Q: What does optPBE-vdW give for Cu$_{2}$SrTe$_{2}$ (Fmmm, orthorhombic)?
A: The volume is 25.1 Å³ per atom.

Task: estimate the DFT-HSE06 result for Al$_{6}$CaPd (P4/mmm, tetragonal) (-0.8% biaxial strain in the (001) plane).
Answer: volume 19.2 Å³ per atom

Q: What does MACE-MPA-0 (machine-learned potential) give for AgW$_{4}$ (I4/mmm, tetragonal)?
A: The volume is 16.4 Å³ per atom.

Q: What does DFT-r2SCAN give for Br$_{6}$InRbSn (P312, trigonal)?
A: The volume is 39.2 Å³ per atom.

As measured, MnSe (Fm-3m) has a volume of 20.66 Å³/atom (diffraction).
Task: estimate the DFT-PBEsol result for rock-salt MnSe (remark: not the ground state).
Answer: volume 17.9 Å³ per atom

Q: What does r2SCAN+rVV10 give for ordered Sn$_{0.25}$Ge$_{0.75}$Se$_{0.5}$S$_{0.25}$Te$_{0.25}$ (Pm, monoclinic)?
A: The volume is 25.4 Å³ per atom.

Q: What does SevenNet-l3i5 (machine-learned potential) give for ordered Mg$_{0.2}$Zn$_{0.8}$O (I$\bar{4}$, tetragonal)?
A: The volume is 12.4 Å³ per atom.

Q: What does HSE03 give for InOSr$_{3}$ (Pm$\bar{3}$m, cubic) (-2% biaxial strain in the (001) plane)?
A: The volume is 28.0 Å³ per atom.

Q: What does DFT (LDA) give for Al$_{2}$InP$_{3}$ (P6$_{3}$22, hexagonal)?
A: The volume is 17.3 Å³ per atom.

Task: estimate the DFT-r2SCAN result for SrMgCdH6 (P312).
Answer: volume 13.6 Å³ per atom

Task: estimate the PET-OMAD-S (machine-learned potential) result for vacancy-ordered double perovskite Br$_{6}$Cs$_{2}$Hf (started as I4/m).
Answer: volume 34.8 Å³ per atom

Task: estimate the PET-MAD-S 1.6 (machine-learned potential) result for BaPtCu (P-6m2).
Answer: volume 24.3 Å³ per atom